{"formula": "monoclinic ordered MgBr0.5I1.5", "sg": "Pm, no. 6", "case": "+3% uniaxial strain along [010], other dimensions held", "xc": "HSE06+D3", "calculated minimum vertical band gap [eV]": 4.486, "E_strain [meV per atom]": 4.078, "σ_uniaxial (tensile > 0) [GPa]": 1.286}
{"formula": "hexagonal YHBr2", "sg": "P63/mmc, no. 194", "case": "+1.2% biaxial strain in the (0001) plane", "xc": "r2SCAN+D3(BJ)", "E_strain [meV per atom]": 2.384, "mean biaxial stress (tension positive) [GPa]": 1.408}
{"formula": "TiPtAuZn", "sg": "I-4m2", "xc": "MACE-MPA-0 (machine-learned potential)", "remark": "doubtful: it relaxed to a cell whose proportions differ from the given one's by over 8%; without LO-TO splitting", "top zone-centre optical mode [cm-1]": 196}
{"formula": "SrMg2H6", "sg": "P-31m", "case": "-2.25% biaxial strain in the (11-20) plane", "xc": "vdW-DF-C09", "remark": "without LO-TO splitting", "top zone-centre optical mode [cm-1]": 1380}
{"formula": "trigonal NaAgCdS2", "sg": "P3m1, no. 156", "xc": "PET-OMat-S (machine-learned potential)", "lowest optical phonon frequency at Γ (imaginary shown as negative) [cm-1]": 36.34}
{"formula": "AlRhF6", "sg": "R-3", "xc": "r2SCAN+SOC", "electron band mass [m_0]": 4.67}
{"formula": "MnAlO3", "sg": "R-3", "xc": "DFT (PBEsol)", "remark": "not the ground state", "cell volume per atom [Å³ per atom]": 9.3}
{"formula": "trigonal KCdSbCl6", "sg": "P312, no. 149", "case": "-3% biaxial strain in the (0001) plane", "xc": "r2SCAN meta-GGA", "lowest optical phonon frequency at Γ (imaginary shown as negative) [cm-1]": 37.87, "one-third of the trace of the high-frequency dielectric tensor": 3.073, "long-wavelength index of refraction (isotropic average)": 1.753, "Δn (ne − no)": -0.166}
{"formula": "rhombohedral Mg2Zn5STe6", "sg": "R3m, no. 160", "xc": "HLE16", "hole effective mass mh* harmonically averaged over directions [m_0]": 0.551}
{"formula": "rhombohedral Ga3Al2N4As", "sg": "R3m, no. 160", "xc": "OFR2", "cell volume per atom [Å³ per atom]": 13.4}
{"formula": "monoclinic Na2Ga2O2SSe", "sg": "Pm, no. 6", "case": "-1% biaxial strain in the (001) plane", "xc": "r2SCAN meta-GGA", "cell volume per atom [Å³ per atom]": 18.9}
{"formula": "B3AlN3As", "sg": "Cm", "xc": "HSE06 hybrid DFT", "bulk modulus B0 [GPa]": 241}
{"formula": "rocksalt SrO", "xc": "r2SCAN meta-GGA", "cell volume per atom [Å³ per atom]": 17.2, "measured": "volume 17.19 Å³/atom (298 K, diffraction)"}
{"formula": "SrSb2SnO6", "sg": "R3", "xc": "r2SCAN meta-GGA", "remark": "doubtful", "hole effective mass mh* harmonically averaged over directions [m_0]": 4.024, "shear modulus (VRH average) [GPa]": 22.02, "E_VRH [GPa]": 58.96, "C11 [GPa]": 116.6, "C12 [GPa]": 66.97, "C13 [GPa]": 36.15}
{"formula": "tetragonal ordered Co2Si0.5Ge0.5", "sg": "P4/mmm, no. 123", "xc": "r2SCAN meta-GGA", "remark": "doubtful", "cell volume per atom [Å³ per atom]": 12.5}
{"formula": "Cd3Se2Te", "sg": "P3m1", "case": "+3% biaxial strain in the (0001) plane, other dimensions held", "xc": "HSE06 hybrid DFT", "average nearest-neighbor distance [Å]": 2.731, "shortest center-to-vertex distance in the Cd coordination polyhedron [Å]": 2.696, "longest Cd bond length in the first coordination shell [Å]": 2.887}
{"formula": "Ti2N", "sg": "P-31m", "xc": "PBEsol+DMFT", "largest long-lived d-shell local moment in the paramagnetic state [μ_B]": 0.131, "maximum instantaneous local moment of a d shell [μ_B]": 1.561, "quasiparticle mass enhancement 1/Z": 1.211}
{"formula": "monoclinic ordered Mg0.75Zn0.25O", "sg": "Pm, no. 6", "xc": "PBEsol on HSE06 bands + spin-orbit coupling", "isotropically averaged electron mobility μe at 300 K [cm2/V·s]": 153.7}
{"formula": "hexagonal ordered SrCuP0.5As0.5", "sg": "P-6m2, no. 187", "xc": "r2SCAN meta-GGA", "lowest optical phonon frequency at Γ (imaginary shown as negative) [cm-1]": 87.67}
{"formula": "tetragonal SrMgPdSi2", "sg": "I-4m2, no. 119", "xc": "DFT (PBEsol)", "remark": "without LO-TO splitting", "top zone-centre optical mode [cm-1]": 386}
{"formula": "1T-VSe2", "case": "-1% uniaxial strain along [0001]", "xc": "r2SCAN+D3(BJ)", "density of electronic states g(E) within roughly 0.2 eV on either side of the Fermi level [states/eV per atom]": 0.525, "average band velocity magnitude at EF [10⁵ m/s]": 1.803, "spin polarization ratio near the Fermi energy [%]": 83.56, "largest local spin magnetic moment μ_spin [μ_B]": 1.300, "E_strain [meV per atom]": 0.239, "σ_uniaxial (tensile > 0) [GPa]": -0.350}
{"formula": "monoclinic Ta2NiPdAl2", "sg": "C2/m, no. 12", "xc": "DFT (PBEsol)", "density of electronic states g(E) within roughly 0.2 eV on either side of the Fermi level [states/eV per atom]": 0.782, "shear modulus (VRH average) [GPa]": 119.1, "E_VRH [GPa]": 298.6, "νH": 0.254, "polycrystalline longitudinal sound velocity [km s⁻¹]": 5.698, "polycrystalline transverse sound velocity [km s⁻¹]": 3.274}
{"formula": "K2TiRuO6", "sg": "Fm-3m", "xc": "HSE06 hybrid DFT", "remark": "without LO-TO splitting", "top zone-centre optical mode [cm-1]": 831}
{"formula": "K2NiF4-type Rb2ZnF4", "sg": "I4/mmm, no. 139", "xc": "AM05", "remark": "without LO-TO splitting", "top zone-centre optical mode [cm-1]": 346}
{"formula": "rhombohedral BaPbSSe", "sg": "R3m, no. 160", "xc": "DFT (PBEsol)", "electron band mass [m_0]": 0.24}
{"formula": "cubic Cu2O", "sg": "Pn-3m, no. 224", "case": "+3% uniaxial strain along [110], other dimensions held", "xc": "B3LYP", "calculated energy band gap [eV]": 2.40, "measured": "unstrained Cu2O (cuprite, Pn-3m): band gap 2.17 eV (single crystal, 1.2 K, optical absorption)"}
{"formula": "VRuIr2O8", "sg": "Immm", "xc": "DFT (PBEsol)", "remark": "doubtful", "shear modulus (VRH average) [GPa]": 94.64, "E_VRH [GPa]": 255.6, "ω_max(Γ) of the simulation cell [cm-1]": 730.4, "νH": 0.350, "polycrystalline longitudinal sound velocity [km s⁻¹]": 6.775, "polycrystalline transverse sound velocity [km s⁻¹]": 3.250}
{"formula": "MnAu5", "sg": "Cmmm", "xc": "r2SCAN meta-GGA", "density ρ [g/cc]": 16.72, "average nearest-neighbor distance [Å]": 2.863, "lattice constant a [Å]": 4.096, "unit cell dimension b [Å]": 12.39, "c-axis lattice parameter [Å]": 4.070, "avg. NN distance at the Mn site (12 neighbors) [Å]": 2.875}
{"formula": "trigonal MgSrAu2Zn2", "sg": "P-3m1, no. 164", "xc": "DFT-LDA", "density of electronic states g(E) within roughly 0.2 eV on either side of the Fermi level [states/eV per atom]": 0.396}
{"formula": "tetragonal MgAl2Se4", "sg": "I-42m, no. 121", "case": "+3% biaxial strain in the (001) plane", "xc": "DD-r2SCANH", "calculated minimum vertical band gap [eV]": 3.655}
{"formula": "TiGeO4", "sg": "I-4m2", "case": "-3.6% biaxial strain in the (110) plane", "xc": "HSE06 hybrid DFT", "lowest optical phonon frequency at Γ (imaginary shown as negative) [cm-1]": 180.8}
{"formula": "orthorhombic Ca3SiO", "sg": "Imma, no. 74", "case": "+2% biaxial strain in the (001) plane", "xc": "r2SCAN+D3(BJ)", "E_strain [meV per atom]": 7.577, "mean biaxial stress (tension positive) [GPa]": 2.886}